Hf in Fm-3m was studied in PBEsol, where its bulk modulus B equals 109 GPa. Experiment gives Hf (P63/mmc) a bulk modulus of 109 GPa.
Within PW91, HfSiC2 in P-4m2 is found to have an average volume per atom of 13 Å³/atom.
Mo2NbCN2 in P3m1 was studied in PBEsol, where its ρ_calc equals 8.754 g/cm^3, its mean NN distance equals 2.167 Å, its a-axis length equals 2.898 Å, its unit cell dimension c equals 8.472 Å and its mean Mo-site bond distance (CN = 6) equals 2.163 Å.
WIrGe2 in Fm-3m was studied in PET-MAD-S 1.6 (machine-learned potential), where its formation energy per atom equals 0.2 eV per atom.